Relaxed structures from a DFT study of Cu on As's site in As2Se3 (C2/m)

They can include metastable forms and reference structures, such as a clean host or a free molecule. Learned potentials proposed many of the starting structures, and made any amorphous part.

A periodic cell (As19CuSe30), relaxed in r2SCAN+rVV10 with forces of up to 0.11 eV/Å left:
50
Lattice="-0.8078 0 9.4708 6.8407 -9.333 0.0162 6.8407 9.333 0.0162" pbc="T T T"
Se 5.062 -5.586 0.308
Se 5.117 -1.926 0.297
Se 5.074 1.91 0.251
Se 5.039 5.562 0.29
Se 11.914 -0.01 0.373
As 9.485 -3.742 1.335
As 2.831 -1.864 1.302
As 9.599 -0.001 1.324
As 2.795 1.851 1.29
As 9.528 3.733 1.327
Se 7.048 0.008 2.591
Se 7.078 -3.756 2.682
Se 7.078 3.766 2.68
Se 7.16 -7.479 2.805
Se 7.166 7.449 2.775
Se 10.225 -1.85 3.21
Se 3.539 -0.008 3.191
Se 10.236 1.853 3.227
Se 3.525 3.757 3.241
Se 3.526 -3.76 3.263
As 7.94 -1.88 3.994
As 7.95 1.879 3.996
As 1.305 -0.018 4.122
As 8.175 -5.717 4.232
As 8.149 5.679 4.195
As 4.732 -1.896 5.33
As 4.703 1.896 5.296
As 4.883 -5.605 5.422
As 4.85 5.611 5.407
As 11.722 -0.002 5.46
Se 2.524 -1.889 6.242
Se 2.483 1.909 6.18
Se 9.467 -3.665 6.325
Se 9.502 3.68 6.342
Se 9.493 0.003 6.36
Se 5.806 -3.694 6.748
Se 5.753 3.694 6.734
Se 5.853 -7.484 6.808
Se 5.831 7.471 6.806
Se 5.432 0.012 6.868
As 3.415 -3.757 8.225
As 10.216 -1.874 8.196
Cu 3.537 -0.026 8.244
As 10.227 1.87 8.183
As 3.361 3.767 8.203
Se 1.33 -0.012 9.141
Se 7.858 -5.629 9.206
Se 7.88 -1.859 9.171
Se 7.893 1.877 9.166
Se 7.908 5.619 9.2

A periodic cell (As19CuSe30), relaxed in r2SCAN+rVV10 with forces of up to 0.12 eV/Å left:
50
Lattice="-0.8078 0 9.4708 6.8407 -9.333 0.0162 6.8407 9.333 0.0162" pbc="T T T"
Se 5.018 -5.575 0.295
Se 5.065 -1.95 0.296
Se 5.061 1.951 0.297
Se 5.012 5.573 0.294
Se 11.887 -0.001 0.402
As 2.78 -1.867 1.325
As 9.574 0.001 1.341
As 2.774 1.867 1.325
As 9.454 -3.734 1.361
As 9.459 3.733 1.359
Se 7.018 -0.001 2.587
Se 7.053 -3.735 2.673
Se 7.055 3.733 2.67
Se 7.135 -7.463 2.813
Se 7.139 7.459 2.809
Se 10.191 -1.85 3.23
Se 3.536 -0.002 3.211
Se 10.193 1.848 3.232
Se 3.51 -3.767 3.284
Se 3.505 3.764 3.281
As 7.901 -1.875 3.997
As 7.903 1.873 3.997
As 1.291 -0.003 4.133
As 8.15 -5.726 4.265
As 8.151 5.72 4.259
As 4.688 -1.911 5.318
As 4.686 1.907 5.317
As 4.833 -5.607 5.429
As 4.829 5.606 5.429
As 11.697 -0.002 5.485
Se 2.454 -1.907 6.178
Se 2.452 1.905 6.174
Se 9.445 -3.65 6.346
Se 9.451 3.65 6.348
Se 9.469 -0.001 6.368
Se 5.759 -3.704 6.746
Se 5.755 3.701 6.744
Se 5.824 -7.475 6.822
Se 5.821 7.471 6.821
Se 5.367 0 6.877
As 3.363 -3.78 8.219
As 10.195 -1.859 8.202
As 10.2 1.857 8.201
As 3.356 3.778 8.218
Cu 3.56 -0.002 8.377
Se 7.85 -5.62 9.232
Se 7.864 -1.867 9.184
Se 1.31 -0.006 9.173
Se 7.867 1.867 9.185
Se 7.856 5.615 9.23

A periodic cell (As39CuSe60, charge -4), relaxed in r2SCAN+rVV10:
100
Lattice="-13.6814 0 -0.0324 -6.0329 9.333 -9.487 -6.0329 -9.333 -9.487" pbc="T T T"
Se -13.822 -0.006 -18.721
As -16.106 0.155 -17.542
Se -18.644 0.01 -16.266
Se -11.778 -1.916 -16.138
Se -11.706 1.808 -16.001
Se -15.269 1.899 -16.002
Se -22.21 -0.038 -15.886
Se -15.363 -1.825 -15.777
As -17.574 -1.84 -14.856
As -10.714 -0.116 -14.76
As -10.697 -3.702 -14.706
As -18.159 1.903 -14.741
As -10.534 3.431 -14.352
As -20.531 1.846 -13.876
As -20.918 -1.934 -13.769
As -14.159 -3.749 -13.643
As -14.106 0 -13.565
As -14.142 3.752 -13.592
Se -9.422 -1.857 -12.821
Se -9.51 5.633 -12.761
Se -9.493 -5.633 -12.719
Se -16.358 -3.697 -12.654
Se -16.337 0.024 -12.663
Se -9.71 1.829 -12.682
Se -16.349 3.729 -12.623
Se -19.865 -0.064 -12.379
Se -13.147 -5.602 -12.271
Se -19.901 -3.753 -12.336
Se -19.959 3.706 -12.322
Se -13.09 5.586 -12.253
Se -13.091 -1.835 -12.249
Se -13.176 1.881 -12.141
As -8.802 3.578 -10.969
As -8.72 -7.487 -10.828
As -8.711 -3.687 -10.778
As -15.557 -1.911 -10.759
As -15.572 1.854 -10.821
As -15.579 5.578 -10.791
As -15.556 -5.551 -10.682
As -8.696 7.437 -10.744
Cu -7.579 0 -10.495
Se -11.048 -3.616 -9.936
Se -17.908 5.612 -9.871
Se -11.014 -7.466 -9.777
Se -17.915 -1.9 -9.845
Se -11.105 0.053 -9.793
Se -17.956 1.863 -9.842
Se -11.094 3.717 -9.791
Se -11.041 7.364 -9.801
Se -17.946 -5.592 -9.745
Se -7.867 1.948 -9.27
Se -7.828 5.586 -9.264
Se -14.697 -7.437 -9.151
Se -7.807 -5.559 -9.245
Se -14.666 -3.734 -9.193
Se -7.865 -1.911 -9.206
Se -14.722 3.724 -9.152
Se -14.689 7.477 -9.176
Se -14.729 0.002 -9.126
As -10.25 -1.769 -8.403
As -10.188 1.764 -8.303
As -10.171 5.586 -8.276
As -17.078 0.021 -8.217
As -17.09 3.709 -8.204
As -17.023 7.475 -8.204
As -17.077 -7.466 -8.071
As -17.241 -3.735 -8.087
As -10.048 -5.669 -8.048
Se -12.647 -5.558 -6.799
Se -5.79 -3.632 -6.82
Se -5.873 0.081 -6.78
Se -12.65 -1.888 -6.711
Se -12.623 1.884 -6.692
Se -5.809 3.767 -6.681
Se -12.562 5.616 -6.735
Se -16.298 1.862 -6.391
Se -16.197 5.557 -6.369
Se -16.196 -5.635 -6.292
Se -9.367 -3.755 -6.261
Se -16.322 -1.82 -6.322
Se -9.374 -0.016 -6.322
Se -9.345 3.737 -6.169
As -11.607 -3.728 -5.387
As -4.926 -1.856 -5.439
As -11.593 0.005 -5.385
As -4.86 1.894 -5.386
As -11.584 3.737 -5.329
As -14.943 -3.737 -4.217
As -8.172 1.899 -4.179
As -14.9 3.709 -4.157
As -8.064 -1.848 -4.104
As -14.952 -0.024 -4.143
Se -10.294 -1.871 -3.17
Se -3.48 0.014 -3.171
Se -10.358 1.85 -3.175
Se -13.921 -1.887 -2.802
Se -13.901 1.847 -2.787
Se -7.106 0.01 -2.734
As -9.535 0.036 -1.317
Se -11.877 0.004 -0.305

A periodic cell (As19CuSe30, charge -4), relaxed in r2SCAN+rVV10:
50
Lattice="-0.8078 0 9.4708 6.8407 -9.333 0.0162 6.8407 9.333 0.0162" pbc="T T T"
Se 5.068 -5.587 0.241
Se 5.061 1.927 0.238
Se 5.081 5.606 0.231
Se 5.05 -1.927 0.271
Se 11.864 0.021 0.376
As 2.69 -1.799 1.105
As 2.759 1.797 1.234
As 9.391 -3.692 1.276
As 9.566 0.131 1.419
As 9.398 3.586 1.596
Se 7.135 -3.681 2.611
Se 6.932 -0.024 2.585
Se 7.03 3.735 2.656
Se 7.222 -7.423 3.032
Se 7.197 7.515 2.973
Se 10.246 1.863 3.08
Se 10.228 -1.794 3.231
Se 3.675 0.032 3.18
Se 3.542 -3.802 3.28
Se 3.684 3.72 3.435
As 7.917 -1.878 3.957
As 7.237 1.859 4.134
As 1.435 0.045 4.201
As 8.326 5.857 4.456
As 8.377 -5.892 4.662
As 4.818 1.882 4.97
As 4.873 -1.947 5.206
As 4.785 5.534 5.291
As 4.718 -5.632 5.376
As 11.593 -0.015 5.477
Se 2.615 -1.845 6.104
Se 9.451 -3.651 6.288
Se 9.371 -0.009 6.345
Se 9.347 3.671 6.343
Se 2.232 1.874 6.36
Se 5.809 -3.792 6.62
Se 5.749 -0.1 6.552
Se 5.751 3.692 6.61
Se 5.67 -7.467 6.83
Se 5.811 7.541 6.773
As 3.373 3.724 8.11
As 10.246 -1.882 8.234
As 10.153 1.889 8.198
As 3.382 -3.817 8.262
Cu 4.397 -0.005 8.421
Se 7.859 -1.994 9.137
Se 7.861 5.764 9.087
Se 7.866 -5.615 9.213
Se 1.05 0.074 9.243
Se 7.792 1.886 9.236

A periodic cell (As39CuSe60, charge -4), relaxed in r2SCAN+rVV10:
100
Lattice="-13.6814 0 -0.0324 -6.0329 9.333 -9.487 -6.0329 -9.333 -9.487" pbc="T T T"
Se -13.844 -0.001 -18.725
As -16.127 0.144 -17.555
Se -18.684 -0.004 -16.317
Se -11.783 -1.898 -16.132
Se -11.72 1.824 -16.031
Se -15.338 1.907 -15.997
Se -22.209 -0.038 -15.907
Se -15.387 -1.808 -15.804
As -17.604 -1.83 -14.889
As -10.72 -0.094 -14.782
As -18.282 1.9 -14.787
As -10.655 -3.66 -14.667
As -10.567 3.427 -14.37
As -20.667 1.845 -13.939
As -20.907 -1.952 -13.804
As -14.163 -3.752 -13.673
As -14.109 0.016 -13.572
As -14.178 3.765 -13.619
Se -9.437 -1.875 -12.876
Se -9.561 5.654 -12.765
Se -9.498 -5.634 -12.749
Se -16.356 -3.689 -12.678
Se -16.353 0.022 -12.685
Se -9.78 1.831 -12.674
Se -16.392 3.727 -12.659
Se -19.916 -0.067 -12.427
Se -20.008 3.696 -12.39
Se -13.149 -5.6 -12.314
Se -19.907 -3.756 -12.346
Se -13.092 -1.822 -12.267
Se -13.132 5.586 -12.264
Se -13.21 1.906 -12.144
As -8.823 3.593 -10.981
As -15.604 1.872 -10.858
As -8.742 -7.492 -10.819
As -8.719 -3.713 -10.777
As -15.565 -1.905 -10.795
As -15.618 5.572 -10.818
As -8.716 7.433 -10.781
As -15.56 -5.542 -10.708
Cu -7.653 0.007 -10.568
Se -11.07 -3.629 -9.962
Se -17.921 -1.926 -9.871
Se -17.998 1.875 -9.868
Se -17.952 5.63 -9.886
Se -11.04 -7.47 -9.804
Se -17.948 -5.591 -9.771
Se -11.14 0.057 -9.81
Se -11.117 3.738 -9.813
Se -11.071 7.365 -9.833
Se -7.894 1.947 -9.307
Se -7.849 5.589 -9.286
Se -14.704 -7.444 -9.186
Se -7.828 -5.552 -9.233
Se -14.674 -3.731 -9.216
Se -7.898 -1.897 -9.245
Se -14.768 3.741 -9.19
Se -14.722 7.465 -9.209
Se -14.755 0.021 -9.143
As -10.279 -1.775 -8.428
As -10.218 1.777 -8.326
As -10.193 5.608 -8.303
As -17.089 0.047 -8.235
As -17.159 3.709 -8.225
As -17.048 7.458 -8.219
As -17.082 -7.472 -8.113
As -10.097 -5.676 -8.06
As -17.257 -3.71 -8.124
Se -12.698 -5.56 -6.857
Se -5.805 -3.623 -6.857
Se -5.906 0.075 -6.8
Se -12.581 5.624 -6.761
Se -12.683 -1.883 -6.741
Se -12.642 1.902 -6.714
Se -5.829 3.755 -6.701
Se -9.408 -0.008 -6.353
Se -16.33 1.869 -6.437
Se -16.201 5.554 -6.398
Se -16.198 -5.628 -6.26
Se -9.412 -3.76 -6.286
Se -16.341 -1.807 -6.341
Se -9.349 3.754 -6.183
As -4.951 -1.851 -5.468
As -11.658 -3.731 -5.422
As -11.62 0.007 -5.402
As -4.9 1.898 -5.421
As -11.604 3.745 -5.349
As -15.01 -3.743 -4.258
As -14.959 -0.017 -4.151
As -8.199 1.91 -4.229
As -14.897 3.705 -4.158
As -8.098 -1.849 -4.127
Se -10.34 -1.863 -3.215
Se -3.492 0.021 -3.183
Se -10.38 1.864 -3.21
Se -13.951 -1.876 -2.818
Se -7.131 0 -2.763
Se -13.905 1.847 -2.792
As -9.55 0.027 -1.355
Se -11.893 0.026 -0.306

A periodic cell (As19CuSe30, charge -4), relaxed in r2SCAN+rVV10:
50
Lattice="-0.8078 0 9.4708 6.8407 -9.333 0.0162 6.8407 9.333 0.0162" pbc="T T T"
Se 5.149 -5.533 0.044
Se 4.976 1.706 0.137
Se 11.785 0.002 0.245
Se 5.029 5.685 0.341
As 2.498 -1.839 0.993
As 9.41 -0.041 1.161
As 2.701 1.647 1.207
As 9.618 -3.86 1.333
As 9.463 3.557 1.502
Se 7.162 3.634 2.671
Se 7.167 -7.375 2.757
Se 7.057 -3.844 2.819
Se 6.97 -0.101 2.751
Se 7.055 7.489 2.945
Se 10.62 2.007 3.022
Se 3.498 0.033 3.081
Se 10.215 -1.853 3.202
Se 3.563 3.732 3.187
Se 3.508 -3.607 3.396
As 7.999 -1.919 4.111
As 1.298 0.067 4.067
As 7.81 1.859 4.149
As 8.197 -5.68 4.199
As 8.188 5.899 4.521
As 4.359 -5.475 4.779
As 5.513 1.917 5.199
As 4.617 5.587 5.25
As 11.668 -0.032 5.427
As 4.616 -1.481 5.724
Se 9.238 3.662 6.135
Se 2.135 -1.813 6.242
Se 9.416 -0.012 6.209
Se 9.284 -3.738 6.283
Se 2.554 1.626 6.449
Se 5.573 -3.44 6.621
Se 5.839 3.858 6.605
Se 5.701 -7.534 6.706
Se 6.271 0.3 6.812
Se 5.65 7.369 6.787
Cu 4.101 -0.038 7.811
As 10.357 1.886 8.038
As 3.215 3.359 7.976
As 3.326 -3.802 8.111
As 10.17 -1.966 8.18
Se 7.847 -5.631 9.139
Se 7.714 5.645 9.096
Se 7.763 -1.874 9.195
Se 0.768 0.004 9.241
Se 7.813 1.951 9.261
Se 4.033 -1.823 9.48

A periodic cell (As39CuSe60, charge -1, atomic moments summing to 0.8 μB), relaxed in r2SCAN+rVV10:
100
Lattice="-13.6814 0 -0.0324 -6.0329 9.333 -9.487 -6.0329 -9.333 -9.487" pbc="T T T"
Se -13.889 0.006 -18.659
As -16.219 0.006 -17.696
Se -11.784 -1.873 -16.151
Se -18.673 -0.003 -16.222
Se -11.785 1.872 -16.149
Se -15.428 1.858 -15.851
Se -15.415 -1.862 -15.849
Se -22.239 -0.005 -15.849
As -17.631 -1.87 -14.889
As -17.649 1.877 -14.896
As -10.75 -0.002 -14.778
As -10.737 3.68 -14.751
As -10.736 -3.684 -14.749
As -20.961 -1.889 -13.686
As -20.962 1.878 -13.689
As -14.101 -3.743 -13.608
As -14.079 -0.002 -13.578
As -14.104 3.735 -13.609
Se -9.492 -1.846 -12.756
Se -9.499 1.848 -12.758
Se -9.492 -5.631 -12.706
Se -16.323 -3.721 -12.669
Se -16.323 0.003 -12.674
Se -16.326 3.724 -12.668
Se -9.484 5.629 -12.702
Se -19.948 -3.734 -12.265
Se -19.943 3.723 -12.273
Se -13.096 -5.599 -12.244
Se -13.087 -1.859 -12.216
Se -20.19 0.001 -12.171
Se -13.09 1.86 -12.213
Se -13.099 5.593 -12.248
As -8.734 -7.466 -10.823
As -15.56 -5.593 -10.788
As -8.679 -3.715 -10.77
As -15.55 -1.874 -10.794
Cu -8.595 -0.002 -10.831
As -15.551 1.866 -10.79
As -8.68 3.707 -10.772
As -15.563 5.579 -10.791
As -8.731 7.453 -10.823
Se -10.87 0.002 -9.887
Se -11.062 -7.457 -9.829
Se -17.904 -5.618 -9.83
Se -11.048 -3.71 -9.827
Se -17.898 -1.88 -9.838
Se -17.9 1.874 -9.828
Se -11.041 3.709 -9.829
Se -17.906 5.602 -9.828
Se -11.053 7.442 -9.83
Se -7.849 -1.871 -9.257
Se -7.847 1.866 -9.263
Se -14.693 -7.472 -9.186
Se -7.843 -5.577 -9.2
Se -14.692 -3.729 -9.181
Se -14.684 0.001 -9.158
Se -14.692 3.735 -9.178
Se -7.835 5.576 -9.201
Se -14.692 7.473 -9.188
As -10.145 -1.826 -8.255
As -10.144 1.83 -8.26
As -17.041 -7.468 -8.183
As -10.189 -5.569 -8.195
As -17.072 -3.724 -8.186
As -17.038 0 -8.196
As -17.071 3.727 -8.182
As -10.177 5.577 -8.189
As -17.043 7.471 -8.184
Se -12.626 -5.592 -6.776
Se -12.632 -1.856 -6.763
Se -5.819 0.003 -6.796
Se -12.623 1.865 -6.757
Se -12.613 5.595 -6.76
Se -5.783 -3.737 -6.742
Se -5.778 3.739 -6.737
Se -16.273 -1.866 -6.365
Se -9.361 -0.003 -6.354
Se -16.268 1.854 -6.362
Se -16.206 -5.597 -6.342
Se -9.389 -3.751 -6.318
Se -9.372 3.748 -6.313
Se -16.206 5.586 -6.337
As -11.619 -3.71 -5.404
As -4.844 -1.874 -5.417
As -11.595 0.005 -5.415
As -4.838 1.879 -5.409
As -11.599 3.719 -5.394
As -14.894 -3.729 -4.141
As -8.079 -1.875 -4.128
As -14.897 -0.007 -4.128
As -8.075 1.867 -4.127
As -14.903 3.72 -4.14
Se -10.305 -1.871 -3.205
Se -3.45 -0.002 -3.172
Se -10.302 1.87 -3.205
Se -13.898 -1.864 -2.757
Se -13.907 1.855 -2.754
Se -7.084 -0.004 -2.748
As -9.529 -0.009 -1.325
Se -11.875 -0.006 -0.319

A periodic cell (As19CuSe30, charge -1, atomic moments summing to 0.8 μB), relaxed in r2SCAN+rVV10 with forces of up to 0.10 eV/Å left:
50
Lattice="-0.8078 0 9.4708 6.8407 -9.333 0.0162 6.8407 9.333 0.0162" pbc="T T T"
Se 4.963 -1.741 0.194
Se 4.965 1.74 0.193
Se 5.035 -5.586 0.332
Se 11.847 0 0.336
Se 5.035 5.583 0.331
As 2.658 -1.785 1.24
As 2.66 1.784 1.24
As 9.584 -3.784 1.341
As 9.524 -0.001 1.273
As 9.584 3.782 1.34
Se 7.059 -3.751 2.731
Se 7.065 -0.003 2.713
Se 7.058 3.748 2.728
Se 7.071 -7.447 2.752
Se 7.07 7.443 2.752
Se 3.452 -3.743 3.227
Se 10.269 -1.874 3.207
Se 3.431 -0.003 3.208
Se 10.268 1.869 3.207
Se 3.453 3.738 3.227
As 8.073 -5.604 4.12
As 8.033 -1.882 4.071
As 1.194 -0.002 4.063
As 8.03 1.878 4.069
As 8.072 5.599 4.119
As 4.784 -5.582 5.385
As 4.886 -1.831 5.405
As 11.689 -0.001 5.442
As 4.889 1.826 5.406
As 4.785 5.58 5.385
Se 9.421 -3.735 6.317
Se 9.459 -0.001 6.313
Se 9.421 3.732 6.318
Se 2.666 -1.751 6.387
Se 2.668 1.747 6.386
Se 5.912 -0.003 6.696
Se 5.805 -7.446 6.759
Se 5.81 -3.718 6.758
Se 5.809 3.714 6.758
Se 5.805 7.444 6.757
Cu 3.159 -0.001 8.105
As 3.367 -3.656 8.183
As 10.19 -1.878 8.185
As 10.19 1.875 8.185
As 3.367 3.651 8.182
Se 7.87 -5.648 9.16
Se 7.871 -1.889 9.182
Se 7.87 1.883 9.181
Se 7.87 5.642 9.16
Se 0.861 -0.003 9.288

A periodic cell (As39CuSe60, charge -1, atomic moments summing to 0.8 μB), relaxed in r2SCAN+rVV10:
100
Lattice="-13.6814 0 -0.0324 -6.0329 9.333 -9.487 -6.0329 -9.333 -9.487" pbc="T T T"
Se -13.87 0.003 -18.68
As -16.21 0.004 -17.706
Se -18.672 0.002 -16.288
Se -11.824 -1.863 -16.228
Se -11.825 1.863 -16.229
Se -15.444 -1.872 -15.837
Se -22.266 -0.001 -15.841
Se -15.439 1.867 -15.837
As -10.812 -3.725 -14.853
As -17.677 -1.859 -14.914
As -10.81 0.002 -14.867
As -17.67 1.868 -14.913
As -10.815 3.731 -14.857
As -14.117 -3.738 -13.624
As -20.853 -1.835 -13.614
As -14.081 -0.003 -13.599
As -20.851 1.827 -13.612
As -14.112 3.733 -13.626
Se -9.47 -5.586 -12.691
Se -16.335 -3.722 -12.665
Se -16.321 0 -12.691
Se -16.332 3.727 -12.669
Se -9.47 5.586 -12.687
Se -9.379 -1.738 -12.585
Se -9.384 1.744 -12.579
Se -13.097 -5.597 -12.253
Se -19.818 -0.002 -12.305
Se -13.097 5.595 -12.253
Se -19.901 -3.719 -12.23
Se -13.096 -1.872 -12.234
Se -13.096 1.868 -12.234
Se -19.893 3.712 -12.236
Cu -8.856 0.001 -10.855
As -8.702 -7.437 -10.795
As -15.555 -5.598 -10.815
As -8.69 -3.652 -10.789
As -15.559 -1.867 -10.812
As -15.557 1.861 -10.814
As -8.686 3.649 -10.785
As -15.555 5.592 -10.815
As -8.706 7.429 -10.794
Se -11.054 -3.704 -9.852
Se -11.048 3.699 -9.855
Se -11.039 -7.451 -9.826
Se -17.89 -5.604 -9.834
Se -17.906 -1.875 -9.832
Se -17.903 1.876 -9.831
Se -17.889 5.597 -9.833
Se -11.041 7.445 -9.824
Se -11.213 0 -9.728
Se -7.921 -1.734 -9.298
Se -7.918 1.739 -9.298
Se -14.679 -7.46 -9.186
Se -7.828 -5.573 -9.164
Se -14.684 -3.727 -9.183
Se -14.706 0.003 -9.164
Se -14.682 3.73 -9.189
Se -7.828 5.582 -9.157
Se -14.678 7.466 -9.186
As -10.237 -1.786 -8.267
As -10.232 1.791 -8.268
As -17.016 -7.464 -8.207
As -10.159 -5.55 -8.194
As -17.02 -3.727 -8.201
As -17.033 0.004 -8.209
As -17.018 3.733 -8.2
As -10.16 5.558 -8.191
As -17.015 7.469 -8.205
Se -12.639 -5.59 -6.776
Se -12.661 -1.876 -6.763
Se -12.658 1.876 -6.767
Se -12.641 5.594 -6.78
Se -5.8 -3.734 -6.727
Se -5.809 0.001 -6.702
Se -5.792 3.736 -6.725
Se -16.245 -1.864 -6.351
Se -16.244 -5.609 -6.342
Se -9.4 -3.734 -6.312
Se -9.421 -0.002 -6.346
Se -16.24 1.86 -6.35
Se -9.405 3.733 -6.306
Se -16.242 5.607 -6.338
As -11.631 -3.73 -5.404
As -4.784 -1.866 -5.355
As -11.654 0.004 -5.425
As -4.778 1.872 -5.353
As -11.635 3.737 -5.404
As -14.882 -3.758 -4.123
As -8.067 -1.869 -4.123
As -14.888 -0.005 -4.122
As -8.068 1.865 -4.124
As -14.882 3.751 -4.123
Se -10.293 -1.863 -3.185
Se -3.435 0 -3.173
Se -10.293 1.868 -3.186
Se -13.886 -1.878 -2.759
Se -7.059 0 -2.751
Se -13.885 1.874 -2.761
As -9.515 -0.003 -1.329
Se -11.855 -0.005 -0.35

A periodic cell (As19CuSe30, charge +4), relaxed in HSE06:
50
Lattice="-0.8078 0 9.4708 6.8407 -9.333 0.0162 6.8407 9.333 0.0162" pbc="T T T"
Se 4.993 -5.572 0.281
Se 5.034 5.588 0.324
Se 11.886 0.066 0.478
Se 5.138 -2.048 0.761
As 9.561 -3.637 1.249
As 2.67 1.776 1.231
As 9.463 3.674 1.237
As 2.654 -1.773 1.263
As 9.604 0.042 1.52
Se 7.423 -7.363 2.465
Se 7.032 0.026 2.682
Se 7.087 3.753 2.735
Se 7.16 -3.719 2.752
Se 7.15 7.37 2.867
Se 3.462 0.002 3.13
Se 10.267 -1.767 3.191
Se 3.578 -3.814 3.345
Se 10.196 1.857 3.258
Se 3.569 3.876 3.372
As 8.083 -5.602 4.054
As 8.016 -1.801 4.059
As 7.948 1.842 4.068
As 1.369 -0.169 4.211
As 8.058 5.536 4.154
As 4.554 -2.262 4.938
As 4.528 2.369 5.059
As 4.848 5.888 5.428
As 4.857 -5.754 5.477
As 11.787 0.066 5.588
Se 2.438 -1.772 6.077
Se 2.46 2.005 6.188
Se 9.521 -0.017 6.431
Se 9.45 3.7 6.435
Se 5.747 -3.77 6.497
Se 9.444 -3.645 6.451
Se 5.768 3.959 6.49
Se 5.874 7.577 6.918
Se 5.819 -7.451 6.993
Cu 3.086 0.097 7.444
As 3.261 -3.952 8.143
As 3.275 4.037 8.111
As 10.267 -1.698 8.284
As 10.226 1.814 8.286
Se 5.072 -0.862 8.358
Se 4.71 1.367 8.632
Se 7.9 -5.503 9.141
Se 7.943 -1.853 9.237
Se 1.13 -0.024 9.199
Se 7.862 1.939 9.218
Se 7.866 5.574 9.154

A periodic cell (As19CuSe30, charge +3, net moment 1 μB), relaxed in HSE06 with forces of up to 0.13 eV/Å left:
50
Lattice="-0.8078 0 9.4708 6.8407 -9.333 0.0162 6.8407 9.333 0.0162" pbc="T T T"
Se 5.088 -5.584 0.244
Se 5.085 5.583 0.249
Se 11.959 -0.002 0.402
Se 5.178 -1.897 0.55
Se 5.175 1.895 0.558
As 9.626 -3.687 1.163
As 2.709 -1.763 1.198
As 2.711 1.769 1.194
As 9.625 3.686 1.159
As 9.639 -0.001 1.44
Se 7.092 -7.423 2.721
Se 7.148 -3.794 2.716
Se 7.155 -0.003 2.657
Se 7.154 3.789 2.707
Se 7.101 7.419 2.707
Se 3.348 -0.004 3.138
Se 3.556 -3.777 3.325
Se 10.296 -1.86 3.253
Se 10.297 1.852 3.255
Se 3.555 3.773 3.326
As 8.047 -1.876 4.031
As 1.143 -0.003 4.022
As 8.049 1.873 4.029
As 8.043 -5.633 4.119
As 8.042 5.624 4.114
As 4.554 -2.262 4.985
As 4.559 2.258 4.982
As 4.839 -5.773 5.384
As 4.847 5.77 5.383
As 11.703 -0.002 5.457
Se 2.511 -2.01 6.215
Se 2.516 2 6.211
Se 9.458 -3.687 6.393
Se 9.501 -0.002 6.403
Se 9.451 3.681 6.395
Se 5.771 -3.818 6.476
Se 5.782 3.812 6.467
Se 5.836 -7.518 6.824
Se 5.839 7.515 6.826
Cu 2.78 -0.007 7.411
As 3.322 -3.892 7.975
As 3.328 3.889 7.974
As 10.325 -1.778 8.237
As 10.326 1.772 8.236
Se 4.79 0.001 8.721
Se 7.95 -5.548 9.085
Se 7.941 5.541 9.09
Se 7.96 -1.857 9.238
Se 1.1 0.001 9.171
Se 7.959 1.851 9.239

A periodic cell (As19CuSe30, charge +4), relaxed in DD-RSH-CAM:
50
Lattice="-0.8078 0 9.4708 6.8407 -9.333 0.0162 6.8407 9.333 0.0162" pbc="T T T"
Se 5.08 5.43 0.144
Se 5.086 -5.565 0.287
Se 12 -0.021 0.387
Se 5.182 -2.072 0.625
As 9.603 -3.756 1.121
As 2.561 1.767 1.206
As 9.574 3.689 1.216
As 2.582 -1.814 1.316
As 9.662 0.002 1.45
Se 7.272 -7.391 2.649
Se 7.2 0.047 2.601
Se 7.177 -3.72 2.703
Se 7.178 7.395 2.735
Se 7.142 3.793 2.752
Se 3.442 -0.019 3.064
Se 10.329 -1.815 3.269
Se 3.594 3.803 3.296
Se 3.57 -3.738 3.434
Se 10.295 1.878 3.362
As 8.069 -1.824 4.037
As 8.113 -5.521 4.126
As 1.315 0.05 4.117
As 8.029 1.874 4.084
As 8.036 5.614 4.183
As 4.544 2.249 4.946
As 4.549 -2.195 5.085
As 4.787 5.795 5.311
As 4.842 -5.716 5.419
As 11.663 0.036 5.394
Se 2.443 1.919 6.047
Se 9.386 -3.646 6.307
Se 2.495 -1.827 6.295
Se 9.484 0.001 6.45
Se 9.468 3.715 6.441
Se 5.622 3.824 6.535
Se 5.719 -3.748 6.613
Se 5.837 -7.515 6.813
Se 5.821 7.529 6.752
Cu 2.957 0.16 7.685
As 3.282 3.916 7.902
As 3.355 -3.875 8.133
As 10.373 -1.728 8.202
As 10.337 1.806 8.232
Se 5.16 -0.401 8.691
Se 7.803 -5.512 9.11
Se 0.938 -0.066 9.239
Se 7.882 5.491 9.165
Se 8.008 -1.826 9.252
Se 7.96 1.858 9.255
Se 4.284 1.641 9.427

A periodic cell (As19CuSe30), relaxed in DD-RSH-CAM:
50
Lattice="-0.8078 0 9.4708 6.8407 -9.333 0.0162 6.8407 9.333 0.0162" pbc="T T T"
Se 5.039 -5.563 0.221
Se 4.997 -1.852 0.168
Se 5.089 1.954 0.327
Se 5.053 5.629 0.296
Se 11.864 0.046 0.357
As 9.57 -3.719 1.305
As 2.75 -1.832 1.267
As 9.585 0.009 1.335
As 2.809 1.879 1.322
As 9.394 3.714 1.365
Se 7.146 3.67 2.641
Se 7.093 -3.767 2.67
Se 7.056 -0.067 2.653
Se 7.14 -7.431 2.762
Se 7.192 7.521 2.853
Se 10.256 -1.853 3.215
Se 3.541 0.033 3.24
Se 10.227 1.792 3.202
Se 3.512 -3.799 3.265
Se 3.469 3.78 3.301
As 7.995 -1.887 4.029
As 7.965 1.848 4.016
As 8.061 -5.6 4.12
As 1.305 0.07 4.133
As 8.211 5.778 4.297
As 4.672 -1.933 5.222
As 4.712 1.858 5.346
As 4.749 -5.632 5.38
As 11.668 -0.014 5.45
As 4.859 5.573 5.418
Se 2.434 -1.934 6.074
Se 9.489 -3.676 6.342
Se 9.447 -0.015 6.343
Se 9.388 3.641 6.301
Se 2.554 1.835 6.374
Se 5.671 -3.728 6.694
Se 5.792 3.696 6.747
Se 5.745 -7.475 6.799
Se 5.439 -0.07 6.765
Se 5.814 7.479 6.782
As 10.194 -1.886 8.137
Cu 3.362 0.045 8.119
As 3.377 -3.788 8.216
As 10.205 1.88 8.198
As 3.452 3.717 8.254
Se 7.95 -5.636 9.231
Se 7.902 -1.927 9.168
Se 7.858 1.861 9.211
Se 1.145 0.002 9.252
Se 7.839 5.612 9.281
